Calculated properties

In3Ga2P2Sb3 in C2, -1.6% biaxial strain in the (010) plane by PBEsol+D3(BJ) (remark: doubtful: the gap is so narrow that the bands may be crossed or inverted) -> theoretical smallest direct gap 0.093 eV
monoclinic NO₂ by r2SCAN+D3(BJ) (remark: doubtful) -> lattice parameter along the a axis 5.901 Å, cell length b 4.655 Å, mean nearest-neighbor separation 1.185 Å, minimum distance from N to its nearest neighbors 1.184 Å, distance from N to its farthest first-shell neighbor 1.186 Å [expt.: a = 5.917, b = 4.758 Å (diffraction, on the paper's own axes)]